compound, symmetry, system, theory, remark, static k value, expt.
ScInN₂ (scandium indium nitride), "R3̄m, No. 166", -, DFT-PBE, -, 47.3, -
In₃AlGa₂P₆ (indium aluminum gallium phosphide), "P31m, No. 157", -, DFT-PBEsol, doubtful, 12.6, -
alpha-quartz O₂Si, "P3₂21, No. 154", +2% isotropic strain within the (0001) plane, DFT-PBE, -, 4.5, "unstrained O2Si (quartz, P3121): static permittivity = 4.52"
Na2Te, Fm-3m, -, DFT-PBE, -, 7.8, -
Ba3CaH8, Pm-3m, -, DFT-PBE, doubtful, 12.2, -
CsCl (cesium chloride), "Pm3̄m, No. 221", -3% isotropic strain within the (110) plane, DFT (LDA), -, 6.8, unstrained CsCl (Pm-3m): static permittivity = 7.2 (infrared reflectivity oscillator fit)
MgCdTe₂ (magnesium cadmium telluride), "P3m1, No. 156", -0.75% isotropic strain within the (0001) plane, DFT-PBEsol, -, 9.4, -
α-PbF2, Pnma, +3.6% biaxial strain in the (001) plane, DFT-PBEsol, doubtful, 56.3, unstrained PbF2 (phase not stated): static permittivity = 26.3 (298 K)
HfSiC2, P63mc, -, DFT-PBEsol, doubtful, 18.9, -
sphalerite TeZn, -, -, DFT-PBEsol, doubtful, 11.5, "static permittivity = 10.1 (zincblende, single crystal, clamped)"
Mg₂SSe, "P4̄m2, No. 115", +1.6% [001] uniaxial strain, DFT-PBEsol, -, 7.0, -
CsNbF₆ (cesium niobium fluoride), "R3̄, No. 148", -1% [0001] uniaxial strain, DFT-PBEsol, -, 6.6, -
rhombohedral LaAlO3, R-3c, at 12 GPa, DFT-PBEsol, -, 22.3, "LaAlO3 (perovskite, R-3c) at ambient pressure: static permittivity = 24 (300 K, length-dependent impedance measurement)"
rutile (O₂Ti), -, -, DFT-PBEsol, -, 449.8, "static permittivity = 173 (rutile, single crystal, along the principal crystal axis)"
CGa₂S, "R3m, No. 160", -1% [0001] uniaxial strain, DFT-PBE, doubtful, 13.1, -
O₄SiZr, "F4̄3m, No. 216", -, DFT-PBE, -, 4.2, "O4SiZr (tetragonal, I41/amd): static permittivity = 12"
Sc3AlO6, R3, -, DFT-PBE, -, 19.2, -
orthorhombic FeS₂, -, +1.5% isotropic strain within the (001) plane, DFT-PBE, doubtful, 27.6, unstrained FeS2 (Pa-3): static permittivity = 24.11
GaScInN₃ (gallium scandium indium nitride), "P3m1, No. 156", -, DFT-PBE, -, 56.1, -
O₆PbSb₂, "P3̄1m, No. 162", +0.8% isotropic strain within the (101̄0) plane, DFT-PBEsol, -, 17.8, -
cubic HfO2, Fm-3m, -, DFT-PBEsol, -, 36.1, "static permittivity = 22 (single crystal, 298 K, stabilized with 15% yttria)"
wurtzite CdS, P63mc, -, DFT-PBEsol, doubtful, 9.6, static permittivity = 8.9 (300 K)
BrCdS₂Sb, "C2/m, No. 12", "uniaxially strained by +3% along [100], zero transverse strain", DFT (r2SCAN), -, 35.7, -
BrClIn₂, "R3̄m, No. 166", -, DFT-PBEsol, doubtful, 31.4, -
LiI, P63mc, "+2.4% biaxial strain in the (0001) plane, other dimensions held", DFT-PBE, -, 5.5, unstrained LiI (Fm-3m): static permittivity = 16.85
Al₂O₃ (aluminum oxide), "R3m, No. 160", "uniaxially strained by +2.4% along [0001], zero transverse strain", DFT-PBE, -, 19.8, "unstrained Al2O3 (α, R-3c): static permittivity = 9.6 (298 K, 99% alumina ceramic)"
ScSi2TaO8, I-4m2, +1.5% biaxial strain in the (110) plane, DFT-PBEsol, -, 14.2, -
zinc-blende SZn, -, +1.5% isotropic strain within the (110) plane, DFT-PBEsol, -, 9.2, "unstrained SZn (β, F-43m): static permittivity = 8.3"
15R-CSi, -, +0.5% isotropic strain within the (0001) plane, DFT (r2SCAN), -, 10.0, "unstrained CSi (15R, R3m): static permittivity = 9.7 (in the basal plane)"
CdZnS₂ (cadmium zinc sulfide), "P4̄m2, No. 115", "under biaxial strain of -4.5% in the (001) plane, other dimensions fixed", DFT-PBE, -, 8.9, -
MgZnO₂ (magnesium zinc oxide), "I4₁/amd, No. 141", +0.5% [100] uniaxial strain, DFT-PBEsol, -, 16.0, -
Cu₂InScO₄ (copper indium scandium oxide), "P3̄m1, No. 164", -, DFT-PBE, doubtful, 11.9, -